Calculations on a Hg substitutional on Ga (Hg_Ga) in GaAlO₃ (space group R-3, rhombohedral) (1 in 8) with PBE (remark: doubtful: a missing or small moment may come from starting with too little spin, or none) yield a calculated width of the largest electronic gap close to EF of 3.103 eV. As measured, GaAlO3 (alloy, R-3c) has a band gap of 6.45 eV (film, XPS energy-loss onset).
With PBE, we obtain for Se substituting for S (next to 2 Hg and 2 Mn) in MnHg2S3 (space group I-4m2) (1 in 12) a calculated width of the largest electronic gap close to EF of 0.344 eV and a calculated energy gap between occupied and unoccupied states of 0.344 eV.
With PBE0@PBE, we obtain for GaAlN2 (space group P3m1) (under -2% of biaxial strain in the (0001) plane) a calculated width of the largest electronic gap close to EF of 4.971 eV and a calculated energy gap between occupied and unoccupied states of 4.971 eV.
Calculations on KNa₄CuSb₂ (space group R-3m, rhombohedral) with PBEsol yield a calculated width of the largest electronic gap close to EF of 0.611 eV and a calculated energy gap between occupied and unoccupied states of 0.611 eV.
With PBE, we obtain for K4ZnP2 (space group R-3m) (under +1% of biaxial strain in the (0001) plane) a calculated width of the largest electronic gap close to EF of 0.994 eV and a calculated energy gap between occupied and unoccupied states of 0.994 eV.
With PBEsol, we obtain for an In substitutional on Cd (In_Cd) in zincblende CdSe (1 in 16) (remark: doubtful) a calculated width of the largest electronic gap close to EF of 0.346 eV. In experiments on undoped CdSe (zincblende, F-43m), the band gap is 1.7 eV (300 K).
Calculations on N substituting for O (next to 4 Y) in LaYO3 (space group P-3m1) (16.7% N) with PBEsol yield a calculated width of the largest electronic gap close to EF of 3.360 eV and a calculated energy gap between occupied and unoccupied states of 0.000 eV.
With PBEsol, we obtain for Nb substituting for Ta in Ta2O5 (space group Pbam) (1 in 8) a calculated width of the largest electronic gap close to EF of 2.891 eV and a calculated energy gap between occupied and unoccupied states of 2.891 eV. As measured, undoped Ta2O5 (Amm2) has a band gap of 4.0 eV (powder, diffuse reflectance).
Calculations on a Ge substitutional on Ga (Ge_Ga) in In₃GaSe₂S₂ (space group Pm, monoclinic) (1 in 4) with HSE06@PBE yield a calculated width of the largest electronic gap close to EF of 1.065 eV, a calculated energy gap between occupied and unoccupied states of 0.454 eV, a net μ_spin per cell of 0.997 Bohr magnetons and a maximum spin magnetic moment on a single atom of 0.128 Bohr magnetons.
Calculations on a neutral vacant B site (Va_B) (site 2 of 2) in BN (space group P-6m2, hexagonal) (48-atom cell) with rVV10 yield a calculated width of the largest electronic gap close to EF of 2.878 eV and a calculated energy gap between occupied and unoccupied states of 0.000 eV. When undoped BN (P-6m2) is measured, the optical gap is 6.04 eV (deep-UV cryogenic micro-photoluminescence of the exciton).
Calculations on MgZnO₂ (space group P3m1, trigonal) with vdW-DF-cx yield a calculated width of the largest electronic gap close to EF of 1.589 eV and a calculated energy gap between occupied and unoccupied states of 1.589 eV. Experimentally, Mg0.5Zn0.5O (alloy) has a band gap of 4.5 eV (film, metastable solid solution).
Calculations on Ta substituting for Zr in Cs2ZrI6 (space group Fm-3m) (1 in 4) with PBEsol0 (remark: doubtful: the cells may be in different spin or electronic states, so their differences needn't come from the stated change) yield a calculated width of the largest electronic gap close to EF of 1.960 eV.
Calculations on Mo₂SSe₃ (space group P3m1, trigonal) with HSE03 yield a calculated width of the largest electronic gap close to EF of 1.010 eV and a calculated energy gap between occupied and unoccupied states of 1.010 eV.
Calculations on a neutral H interstitial in WMoSe4 (space group P-6m2) (24-atom cell) with optB86b-vdW yield a calculated width of the largest electronic gap close to EF of 0.518 eV and a calculated energy gap between occupied and unoccupied states of 0.000 eV. In experiments on Mo0.5W0.5Se2 (monolayer, P63/mmc), the optical gap is 1.57 eV (monolayer, 300 K, photoluminescence).
With PBE, we obtain for a Se substitutional on F (Se_F) in H₄AsF (space group P6₃mc, hexagonal) (1 in 6) a calculated width of the largest electronic gap close to EF of 3.704 eV and a calculated energy gap between occupied and unoccupied states of 0.000 eV.
With PBEsol, we obtain for a N substitutional on O (N_O) (site 1 of 3) in HfGe₃O₈ (space group Cmmm, orthorhombic) (6.25% N) a calculated width of the largest electronic gap close to EF of 1.063 eV and a calculated energy gap between occupied and unoccupied states of 1.063 eV.
With MS2, we obtain for 8H-SiC a calculated width of the largest electronic gap close to EF of 2.082 eV and a calculated energy gap between occupied and unoccupied states of 2.082 eV. Measurements on it find a band gap of 2.86 eV (8H, indirect, exciton gap).
With revPBE+D3(BJ), we obtain for neutral Sb on the P site (Sb_P) in Al₄PAs₂Sb (space group Pmm2, orthorhombic) (32-atom cell) a calculated width of the largest electronic gap close to EF of 0.726 eV and a calculated energy gap between occupied and unoccupied states of 0.726 eV.
With HSE06, we obtain for La₂O₃ (space group C2/m, monoclinic) (under -2.4% of biaxial strain in the (10-10) plane) a calculated width of the largest electronic gap close to EF of 5.115 eV and a calculated energy gap between occupied and unoccupied states of 5.115 eV. Experimentally, unstrained La2O3 (P-3m1) has a band gap of 6.0 eV.
Calculations on a 2D sheet of WSe₂ with HSE06 yield a calculated width of the largest electronic gap close to EF of 2.278 eV and a calculated energy gap between occupied and unoccupied states of 2.278 eV.
With HSE06, we obtain for a substitutional B atom (B_C) in cubic diamond (C) (1 in 32) a calculated width of the largest electronic gap close to EF of 4.920 eV and a calculated energy gap between occupied and unoccupied states of 0.000 eV. Measurements on undoped C (diamond, Fd-3m) find a band gap of 5.47 eV.
Calculations on the neutral I self-interstitial (Iᵢ) in TlI (space group I4/mmm, tetragonal) (under +1% of biaxial strain in the (001) plane, 32-atom cell) with PBE0 (remark: doubtful: the k-mesh, or the interpolation on it, may be too coarse) yield a calculated width of the largest electronic gap close to EF of 2.542 eV, a calculated energy gap between occupied and unoccupied states of 0.824 eV, a net μ_spin per cell of 1 Bohr magnetons and a maximum spin magnetic moment on a single atom of 0.259 Bohr magnetons. Experiment gives undoped TlI (Cmcm) a band gap of 2.8 eV.
With HSE06, we obtain for an Al substitutional on Sn (Al_Sn) (next to 3 Se) in Sn₂SSe (space group Pmn2₁, orthorhombic) (12.5% Al) a calculated width of the largest electronic gap close to EF of 0.698 eV, a calculated energy gap between occupied and unoccupied states of 0.698 eV, a net μ_spin per cell of 1 Bohr magnetons and a maximum spin magnetic moment on a single atom of 0.172 Bohr magnetons.
Calculations on neutral Al on the Ga site (Al_Ga) (site 1 of 2) in GaAl₂N₃ (space group Cm, monoclinic) (36-atom cell) with LDA yield a calculated width of the largest electronic gap close to EF of 3.285 eV and a calculated energy gap between occupied and unoccupied states of 3.285 eV. Experimentally, GaAl2N3 (alloy, P63mc) has a band gap of 4.87 eV (film, optical transmittance and reflectance).